CdRu2V in Fm-3m, pressure: 10 GPa by PET-MAD-S 1.6 (machine-learned potential) -> lowest zone-center optical phonon frequency (negative if imaginary) 174.5 cm⁻¹
AgAlCuIr in F-43m by PET-OMat-S (machine-learned potential) -> G_VRH 30.76 GPa, isotropic Young's modulus in the Voigt–Reuss–Hill (VRH) scheme 86.82 GPa, C11 166.6 GPa, C12 161.6 GPa, C44 90.83 GPa, Voigt-Reuss-Hill Poisson ratio ν_VRH 0.411
platinum monoboride in Cmcm by DFT-HSE06 (remark: without LO-TO splitting) -> highest-frequency Γ mode without LO–TO splitting 718 cm⁻¹
VRh in Pmma by DFT-r2SCAN -> formation enthalpy -0.37 eV per atom
Mg3SnTe4 in I-42m by r2SCAN+SOC (remark: doubtful: it includes the strain energy of another functional's geometry) -> formation enthalpy -0.75 eV per atom
AuNi5 in P4/mmm by HSE12s (remark: doubtful: the cell isn't fully relaxed) -> average volume per atom 13.1 A^3/atom
ScInAlN3 in P3m1 by HSE06+BSE -> refractive index n at 589 nm with electron-hole interaction 2.794
AlCuNiZr in F-43m, under biaxial strain of +1.5% in the (001) plane, other dimensions fixed by MACE-MPA-0 (machine-learned potential) (remark: without LO-TO splitting) -> highest-frequency Γ mode without LO–TO splitting 254 cm⁻¹
LiMoNaO4 in I-4 by DD-r2SCANH -> calculated lowest direct band-gap energy E_dir 8.594 eV
Cu2GeS3 in Imm2, on the lattice of Cu2GeSe3 by HISS (remark: doubtful) -> calculated Eg 0.58 eV; vs experiment: unstrained Cu2GeS3 (Cc): band gap = 1.59 eV (exciton photoluminescence)
aluminum nitride in Fm-3m, shear strain of +3.6% between the [110] and [001] directions by MEAM (force field) -> strain energy per atom 9.419 meV atom⁻¹, τ 9.836 GPa
InAl3P2As2 in R3m, +1% biaxial strain in the (0001) plane by DFT-r2SCAN (remark: without LO-TO splitting) -> highest-frequency Γ mode without LO–TO splitting 450 cm⁻¹
LiMg2Ni in P4/mmm by PET-OMat-S (machine-learned potential) -> average volume per atom 15.9 A^3/atom
BGa2InN4 in Pm by DFT-PBEsol (remark: without LO-TO splitting) -> highest-frequency Γ mode without LO–TO splitting 914 cm⁻¹
Cl2HK3 in P-3m1 by M05 -> calculated lowest direct band-gap energy E_dir 6.196 eV
manganese nickel nitride in P-4m2 by PBEsol+DMFT -> highest long-lived on-site d-electron moment in the paramagnetic (PM) phase 2.298 Bohr magnetons, max. d-shell μ_inst 2.871 Bohr magnetons
Bi2CsMg2Rb in P4mm by DFT (LDA) -> harmonic average of the effective mass of holes over crystal directions 0.368 mₑ
Au3Sn6BiSb2 in C2/m, +1.5% uniaxial strain along [001], other dimensions held by PET-OMat-S (machine-learned potential) (remark: without LO-TO splitting) -> highest-frequency Γ mode without LO–TO splitting 117 cm⁻¹
Sr2CuAg3Te4 in C222 by WC (remark: doubtful: it includes the strain energy of another functional's geometry) -> formation enthalpy -0.63 eV per atom
ordered Na0.8K0.2I in Immm by DFT-PBEsol -> electron band mass 0.27 mₑ
F6NbZr in Fm-3m, lattice fixed to that of TiNbF6 by SevenNet-l3i5 (machine-learned potential) -> lowest zone-center optical phonon frequency (negative if imaginary) -132.4 cm⁻¹
As2Ru3 in P-3m1 by rSCAN (remark: doubtful: it includes the strain energy of another functional's geometry) -> formation enthalpy -0.13 eV per atom
Al3As2InN2 in P3m1 by DFT-HSE06 (remark: without LO-TO splitting) -> highest-frequency Γ mode without LO–TO splitting 701 cm⁻¹
GeO8SiSn2 in Cmmm by DD-RSH-CAM+SOC -> calculated Eg 5.05 eV